MnFeCo<sub>2</sub>Si<sub>2</sub> (Pmc2<sub>1</sub>) by MACE-MPA-0 (machine-learned potential) → atomic volume 11.6 Å3/atom
TlRuCrO6 (P312) by SevenNet-0 (machine-learned potential) → atomic volume 12.3 Å3/atom
Co<sub>2</sub>Al<sub>3</sub> (I4/mmm) by PET-OMat-S (machine-learned potential) → atomic volume 12.4 Å3/atom
double perovskite barium manganese tungstate by vdW-DF-cx (remark: not the ground state) → atomic volume 13.8 Å3/atom
layered perovskite distrontium ruthenate (I4/mmm) by OFR2 → atomic volume 13.4 Å3/atom [experiment: volume = 13.75 Å³/atom (diffraction)]
titania (TiO<sub>2</sub>) (P6<sub>2</sub>22), started as P3221 by PBEsol → atomic volume 19.7 Å3/atom [experiment: TiO2 (P42/mnm): volume = 10.41 Å³/atom (diffraction)]
MnRh (Pm-3m), spins parallel by r2SCAN → atomic volume 13.8 Å3/atom [experiment: MnRh (Pm-3m): volume = 14.20 Å³/atom (diffraction)]
In<sub>3</sub>Al<sub>2</sub>BP<sub>6</sub> (P3m1) by HSE06 → atomic volume 21.5 Å3/atom
K2AlH5 (P4/mmm) by PBEsol → atomic volume 15.0 Å3/atom
BaCo<sub>3</sub>Ni<sub>2</sub> (P6/mmm) by PET-OMat-S (machine-learned potential) → atomic volume 15.5 Å3/atom
2H-CuAlO2 (P63/mmc), +1% biaxial strain in the (10-10) plane by PBEsol → atomic volume 10.2 Å3/atom [experiment: unstrained CuAlO2 (P63/mmc): volume = 9.99 Å³/atom (diffraction)]
Gd<sub>2</sub>B<sub>3</sub>C<sub>2</sub> (Cmmm) by PBEsol → atomic volume 12.1 Å3/atom
TaPt3 (Pmmn) by OFR2 → atomic volume 15.4 Å3/atom [experiment: volume = 15.39 Å³/atom (diffraction)]
zirconium dodecaboride (ZrB<sub>12</sub>) (Fm-3m), -1.2% biaxial strain in the (111) plane by PBEsol → atomic volume 7.5 Å3/atom [experiment: unstrained ZrB12 (Fm-3m): volume = 7.81 Å³/atom (140 K, diffraction)]
L10 AuCu (P4/mmm), +0.8% uniaxial strain along [110] by TPSS → atomic volume 14.5 Å3/atom [experiment: unstrained AuCu (P4/mmm): volume = 14.39 Å³/atom (diffraction)]
Pt7Ni4 (P-1) by EAM (force field) → atomic volume 13.3 Å3/atom
sulphur (S) (C2/c) by rev-vdW-DF2 → atomic volume 24.1 Å3/atom [experiment: volume = 24.55 Å³/atom (163 K, diffraction)]
BaAg<sub>2</sub>SnSe<sub>4</sub> (I-4) by r2SCAN → atomic volume 28.1 Å3/atom [experiment: BaAg2SnSe4 (I222): volume = 27.81 Å³/atom (298 K, diffraction)]
MgZr<sub>2</sub>Pt<sub>9</sub> (P4/mmm) by PET-MAD-S 1.6 (machine-learned potential) → atomic volume 16.0 Å3/atom
wurtzite zinc polonide, +2% biaxial strain in the (0001) plane by LDA → atomic volume 31.0 Å3/atom [experiment: unstrained ZnPo (F-43m): volume = 31.39 Å³/atom (diffraction)]
Ba<sub>3</sub>SrNb<sub>2</sub>O<sub>9</sub> (P-3m1), -1.2% uniaxial strain along [11-20] by r2SCAN → atomic volume 15.6 Å3/atom [experiment: unstrained Ba3SrNb2O9 (P63/mmc): volume = 16.33 Å³/atom (diffraction)]
Cs<sub>3</sub>MoO<sub>3</sub>Cl<sub>3</sub> (R3) by HSE06 → atomic volume 28.9 Å3/atom
Ta<sub>2</sub>Ag<sub>9</sub>Ni (I4/mmm), I4/mmm order with 67% unlike pairs by MACE-MPA-0 (machine-learned potential) → atomic volume 17.5 Å3/atom
LaYRh<sub>2</sub>In<sub>4</sub> (C2/m), at 3 GPa by PET-OMat-S (machine-learned potential) → atomic volume 22.1 Å3/atom